| Formula | Space group | Case | Theory | Result | observed |
|---|---|---|---|---|---|
| HoS | Fm-3m | - | r2SCAN meta-GGA | atomic volume 21.0 Å³/atom | volume 20.10 Å³/atom (diffraction) |
| MgCdSnSiO₆ | R3, #146 | Au_{Mg} defect, 1 in 4 | DFT (PBEsol) | total spin magnetic moment of the cell 1 Bohr magnetons; maximum atom-resolved spin moment 0.434 Bohr magnetons | - |
| (010) PbCl2-type BaF₂ surface | - | 4.1 Å film | DFT (PBE) | theoretical E_g^dir 6.198 eV | bulk BaF2 (fluorite, Fm-3m): smallest direct gap 11.0 eV (single crystal, Γ15-Γ1 interband transition, above exciton peak, reflection spectra) |
| monoclinic CrCl₃ | - | - | vdW-DF | atomic volume 24.2 Å³/atom | CrCl3 (P3212): volume 22.60 Å³/atom (diffraction) |
| GeSi₂C₂Sn | Cm, #8 | neutral V_{C} defect (next to 3 Si and 1 Sn), 36-atom cell, from the pure elements | PET-MAD-S 1.6 (machine-learned potential) | energy of formation 1.76 eV | - |
| LaIn₂ScO₆ | R3, #146 | - | optB88-vdW | electron effective mass 0.34 m0 | - |
| rock-salt CaSe | Fm-3m | (110) surface, 12.5 Å film | r2SCAN meta-GGA | theoretical E_g^dir 2.372 eV | bulk CaSe (NaCl type, Fm-3m): smallest direct gap 4.9 eV (single crystal, 2 K, direct gap at X point) |
| La₄SeSO₁₂ | C2, #5 | - | DFT (PBEsol) | atomic volume 13.8 Å³/atom | - |